Crystal, Symmetry, Case, experiment, Theory, Remark, Result
HgIn4Sb4S, R3m, +1% uniaxial strain along [1-100], -, DFT-PBEsol, without LO-TO splitting, top zone-centre optical mode 291 1/cm
monoclinic ZrReS4, "Cm, no. 8", -, -, HISS, -, electronic density of states near the Fermi level (within about 0.2 eV) 0.150 states/eV per atom
rhombohedral BaMgC2O6, "R-3, no. 148", -, "BaMgC2O6 (norsethite, R32): density 3.837 g/cm³ (single crystal, natural)", DFT-HSE06, -, a-axis length 5.016 angstrom; c lattice constant 17.01 angstrom; density 3.785 g/cm3; mean nearest-neighbor separation 1.509 angstrom
monoclinic SrGa2O4, "P21, no. 4", -, SrGa2O4 (P21/c): volume 14.42 Å³/atom (diffraction), DFT-PBEsol, -, cell volume per atom 14 Å³ per atom
hexagonal Ga2TeS, "P63mc, no. 186", pressurized to 3 GPa, -, r2SCAN+D3(BJ), without LO-TO splitting, top zone-centre optical mode 329 1/cm
hexagonal ZrNi3Si2, "P6/mmm, no. 191", -, -, BEEF-vdW, -, formation energy per atom -0.6 eV atom⁻¹
CsCaH2F, P4/mmm, -, -, SOGGA, -, compression modulus 33 GPa
rhombohedral CdZn4S5, "R3m, no. 160", -, -, Stillinger-Weber (force field), without LO-TO splitting, top zone-centre optical mode 463 1/cm
monoclinic ScInGa2N4, "P2/m, no. 10", +2% strain applied along the [001] axis, -, PET-MAD-S 1.6+D3(BJ) (machine-learned potential), -, cell volume per atom 11 Å³ per atom
tetragonal KCdP, "P4/nmm, no. 129", -, -, DFT-r2SCAN, -, "lowest Γ-point phonon frequency excluding acoustic modes (imaginary reported as negative) 87.97 1/cm; average lattice thermal conductivity at room temperature 2.751 W m-1 K-1; lattice thermal conductivity perpendicular to the c axis at room temperature 3.350 W m-1 K-1; lattice thermal conductivity parallel to c (300 K) 1.552 W m-1 K-1; isotopically pure lattice thermal conductivity κ_pure at room temperature, averaged over x, y and z 2.781 W m-1 K-1"
tetragonal Ru2Co3Ag, "P4/mmm, no. 123", -, -, MS2, -, theoretical band-gap energy 0.0 eV
orthorhombic PtCuAl, "Imm2, no. 44", -, -, PET-OMat-S (machine-learned potential), without LO-TO splitting, top zone-centre optical mode 273 1/cm
tetragonal MgLaPt, "P4/nmm, no. 129", -, -, HSEsol+SOC, -, theoretical band-gap energy 0.0 eV
tetragonal AuAg2In, "I4/mmm, no. 139", -, -, HISS, without LO-TO splitting, top zone-centre optical mode 146 1/cm
CaAg2In, Fm-3m, on the lattice of YAg2In, -, HISS, -, theoretical band-gap energy 0.0 eV
Mn3Rh, Pm-3m, "+2.25% biaxial strain in the (001) plane, other dimensions held", -, DFT-HSE06, -, net spin moment 1.9 Bohr magnetons per atom